Computed values

Task: estimate the r2SCAN meta-GGA result for a He interstitial (He_i) in half-Heusler TiPtGe.
Answer: binding energy of one added He atom -1.22 eV, volume that one added He atom takes up 2.8 Å³ and change of the cell's net moment with one He atom added 0.00 μB

Q: What does r²SCAN+rVV10 give for the (010) facet of monoclinic Cl4 Sn1 in P21/c?
A: The surface energy is 0.11 J/m².

Q: What does r2SCAN meta-GGA give for the (110) surface of TiSi15C16 in I-43m?
A: The adsorption energy of N2 by r2SCAN is -0.60 eV.

Task: estimate the r2SCAN meta-GGA result for Ti4Ni2N in Fd-3m.
Answer: net moment 0.00 μB per atom

Q: What does r²SCAN+rVV10 give for rhombohedral Er2 Sr1 Te4 in R-3m?
A: The bulk modulus is 29 GPa.

Q: What does r²SCAN+rVV10 give for trigonal Lu2 Se4 Zn1 in P-3m1?
A: The energy of formation is -1.69 eV per atom.

Task: estimate the r2SCAN meta-GGA result for ω-Zr in P6/mmm.
Answer: shear modulus 49 GPa and Young's modulus 127 GPa
Experiment gives it a shear modulus of 45.1 GPa (ultrasonic interferometry at 6.9-10.9 GPa) and a Young's modulus of 118.3 GPa (ultrasonic velocities).

Task: estimate the r²SCAN+rVV10 result for monoclinic Bi4 O9 Sr3 in P21/m.
Answer: energy of formation -2.03 eV per atom

Task: estimate the r2SCAN meta-GGA result for orthorhombic Ba1 Cs1 In2 Ru8 Sn5 Ta3 in Pmm2.
Answer: energy of formation -0.33 eV per atom

Q: What does r2SCAN meta-GGA give for orthorhombic H1 Ni1 Pd2 Y7 in Cmc21?
A: The volume is 24.2 Å³ per atom.

Q: What does r2SCAN meta-GGA give for the (10-10) facet of hexagonal Fe6 Ge2 P1 in P-62m?
A: The surface energy is 1.54 J/m².

Q: What does r2SCAN meta-GGA give for the (103) surface of NaCu2Si2 in I4/mmm?
A: The surface energy is 0.81 J/m².

Task: estimate the r2SCAN meta-GGA result for the (130) facet of orthorhombic As1 H1 Ti2 in Cmcm.
Answer: work function 3.89 eV

Task: estimate the r²SCAN+rVV10 result for the (10-11) facet of hexagonal Be1 N2 W1 in P63mc (remark: may be polar).
Answer: surface energy 3.04 J/m²

Task: estimate the HSE06 hybrid DFT result for cubic Fe1 Ga3 O24 Pb4 Sr4 V4 in P-43m.
Answer: density 7.35 g/cm³ and energy above competing phases 168 meV/atom

Q: What does r2SCAN meta-GGA give for Cu15Sb4BTe20 in P-4?
A: The net moment is 0.00 μB per atom.

Task: estimate the HSE06 hybrid DFT result for tetragonal In1 Mg4 N1 O4 in I4/m.
Answer: calculated band gap 3.84 eV

Q: What does r2SCAN meta-GGA give for orthorhombic Co1 In6 Ir1 in Cmmm?
A: The net moment is 0.00 μB per atom.

Q: What does r²SCAN+rVV10 give for RbScTe2 in R-3m?
A: The density is 4.75 g/cm³, the energy above competing phases is 9 meV/atom and the cohesive energy is 3.98 eV/atom.

Task: estimate the r2SCAN meta-GGA result for BaS in P63/mmc.
Answer: net moment 0.00 μB per atom

Task: estimate the HSE06 hybrid DFT result for tetragonal F12 Ga1 Li1 Mg4 in I41md.
Answer: calculated band gap 8.48 eV

Q: What does HSE06 hybrid DFT give for monoclinic Cl1 Cu7 Li1 Mo3 O20 in Pm?
A: The density is 4.21 g/cm³ and the energy above competing phases is 75 meV/atom.

Task: estimate the r2SCAN meta-GGA result for Co3Ga in P63/mmc.
Answer: volume 11.4 Å³ per atom

Task: estimate the r2SCAN meta-GGA result for rhombohedral Al1 B6 O18 Sr6 Y1 in R-3.
Answer: net moment 0.00 μB per atom

Q: What does HSE06 hybrid DFT give for triclinic Ge16 O47 Se1 Ti8 in P1?
A: The calculated band gap with spin-orbit coupling is 3.84 eV, the density is 4.18 g/cm³ and the energy above competing phases is 48 meV/atom.

Q: What does HSE06 hybrid DFT give for orthorhombic Cr1 O6 Y2 in Pnma?
A: The calculated least direct gap is 3.32 eV.

Task: estimate the r2SCAN meta-GGA result for Ba2ZnO3 in Imm2.
Answer: energy of formation -2.34 eV per atom

Task: estimate the HSEsol result for triclinic Cd2 In1 Mg6 Se9 in P1.
Answer: net moment 0.00 μB per atom

Task: estimate the r2SCAN meta-GGA result for the (-113) facet of triclinic O2 Ta11 in P1.
Answer: surface energy 2.41 J/m²

Task: estimate the r²SCAN+rVV10 result for tetragonal Ag2 Pb1 S4 Zn1 in I-4.
Answer: net moment 0.00 μB per atom

Task: estimate the r2SCAN meta-GGA result for tetragonal Al2 Ir4 Sb3 Ta3 in P-42m.
Answer: electronic permittivity by r2SCAN 16.24

Task: estimate the r2SCAN meta-GGA result for TiRe2B4 in Immm.
Answer: energy of formation -0.55 eV per atom